| formula | symmetry | system | method | remark | result | observed |
|---|---|---|---|---|---|---|
| Ti₂MnOs | Fm-3m | at 4.5 GPa | SCAN | - | magnetization M 0.1 μB/atom | - |
| GdPt₂AgZn₂ | Imm2 | -1.2% biaxial strain in the (001) plane | PBE | - | unit cell dimension a 5.198 Å; lattice parameter b 5.499 Å; cell parameter along the c axis 7.315 Å; crystallographic density Dx 12.49 g/cc; average nearest-neighbour interatomic distance 2.722 Å; d_min(Zn–first shell) 2.592 Å | - |
| Pb₂HfZrO₆ | Fm-3m | - | rSCAN | - | hole effective mass (harmonic mean over directions) 0.493 m_0 | - |
| TiTa2Al9 | Fmmm | +0.5% biaxial strain in the (001) plane | EAM (force field) | - | elastic strain energy 0.389 meV/atom; average in-plane normal stress (+ tensile, − compressive) 0.723 GPa | - |
| TiS₂ | P-3m1 | +1.5% biaxial strain in the (0001) plane | LDA | doubtful | average DOS within approximately ±0.2 eV of the Fermi level 0.186 states/eV per atom | - |
| InGaPAs | Pmn21 | -1% biaxial strain in the (001) plane | PET-MAD-S 1.6+D3(BJ) (machine-learned potential) | - | volume 24 Å^3/atom | - |
| BaPbGe₂O₆ | P4/mmm | - | MACE-MPA-0 (machine-learned potential) | - | stiffness matrix element C44 131.2 GPa | - |
| ZrHfSi2 | P21/m | - | PET-OMat-S (machine-learned potential) | - | ΔEf -0.9 eV per atom | - |
| TiSn₃S₄Se₄ | - | 2D slab | revPBE | doubtful | E_vac − E_VBM 5.8 eV | - |
| CdCoSe2 | Cm | - | PBEsol | - | avg. NN distance at the Co site (4 neighbors) 2.363 Å | - |
| Y3AlN4 | Pm-3m | - | SevenNet-l3i5 (machine-learned potential) | - | B0 159 GPa | - |
| Hf₂CoNi₃Si₄ | C222 | -1.5% biaxial strain in the (100) plane | PBE | - | magnetization M 0.1 μB/atom | - |
| Ge₂NBr | - | 2D slab | r2SCAN | - | CBM depth below vacuum 4.2 eV | - |
| CsTlTiBr₆ | P3m1 | - | PBE | without LO-TO splitting | highest-frequency Γ mode without LO–TO splitting 246 cm⁻¹ | - |
| Ca₂TiMoO₆ | Fm-3m | - | SevenNet-l3i5 (machine-learned potential) | - | softest optical mode frequency at q = 0 (negative if unstable) -215.9 cm⁻¹ | - |
| 6H-CdI₂ | P-3m1 | +3% biaxial strain in the (0001) plane, other dimensions held | PBE+D3(BJ) | - | elastic strain energy 10.61 meV/atom; average in-plane normal stress (+ tensile, − compressive) 1.500 GPa | - |
| InGa₃P₂As₂ | Amm2 | - | PET-OMat-S (machine-learned potential) | - | volume 24 Å^3/atom | - |
| SrAl₂SnO₆ | P4/mmm | - | PBEsol | - | volume 10 Å^3/atom | - |
| LuAlO₃ | I4/mcm | - | vdW-DF | - | calculated electronic band gap 4.2 eV | - |
| La₂NiAlO₆ | P4/mmm | - | LDA | doubtful | magnetization M 0.0 μB/atom | - |
| NaLiTi2O4 | C2/m | +2% biaxial strain in the (001) plane | PBEsol | - | average DOS within approximately ±0.2 eV of the Fermi level 0.459 states/eV per atom; elastic strain energy 6.374 meV/atom; average in-plane normal stress (+ tensile, − compressive) 5.349 GPa | - |
| YPbPI₂ | P-6m2 | - | PBE0 | - | calculated minimum direct energy gap 1.993 eV | - |
| rock-salt SnAs | - | - | PBEsol | - | volume 23 Å^3/atom | - |
| In2PAs | P3m1 | - | r2SCAN | - | calculated minimum direct energy gap 0.287 eV | - |
| AgInSe₂ | P3m1 | - | PBEsol | - | unit cell dimension a 4.288 Å; cell parameter along the c axis 6.927 Å; crystallographic density Dx 5.730 g/cc; average nearest-neighbour interatomic distance 2.578 Å | AgInSe2 (chalcopyrite, I-42d): density = 5.81 g/cm³ (X-ray) |
| LiTiZr₂ | Pmm2 | at 6 GPa | PBEsol | - | unit cell dimension a 2.836 Å; lattice parameter b 4.753 Å; cell parameter along the c axis 5.429 Å; crystallographic density Dx 5.383 g/cc; average nearest-neighbour interatomic distance 2.836 Å; avg. NN distance at the Ti site (12 neighbors) 2.955 Å | - |
| PbCdSb4O12 | P-31m | - | PBEsol | - | hole effective mass (harmonic mean over directions) 1.399 m_0 | - |
| KSrLaTeO₆ | F-43m | - | HSE06 | - | calculated electronic band gap 4.7 eV | - |
| wurtzite MgTe | P6₃mc | -1.5% biaxial strain in the (0001) plane | LDA | - | volume 32 Å^3/atom | unstrained MgTe (P63mc): volume = 33.00 Å³/atom (diffraction) |
| ordered Ge₀.₆₂₅Si₀.₃₇₅ | R3m | +2.25% uniaxial strain along [0001] | GFN1-xTB (tight binding) | - | volume 24 Å^3/atom | - |
| Ga₂BAs₃ | P3m1 | +2% biaxial strain in the (0001) plane | HSE06 | - | calculated electronic band gap 0.4 eV | - |
| tetragonal ZrO₂ | - | -2% uniaxial strain along [110] | PBEsol | - | elastic strain energy 6.203 meV/atom; uniaxial stress σ (positive in tension) -8.652 GPa | - |